First-principles data

| crystal | space group | system | method | theoretical smallest direct gap [eV] | experiment |
|---|---|---|---|---|---|
| Ba5TaSb3O15 | P3m1 | lattice fixed to that of Sr5TaSb3O15 | HSE06 | 2.916 | - |
| ramsdellite TiO2 | Pnma | +3% uniaxial deformation along [010] | PBEsol | 2.584 | unstrained TiO2 (anatase, I41/amd): smallest direct gap = 3.98 eV (experiment quoted from earlier work) |
| GaB2NP2 | P3m1 | on the lattice of GaB2NAs2 | HISS | 2.075 | - |
| BaFI | P4/nmm | on the lattice of BaFBr | optB88-vdW | 4.264 | - |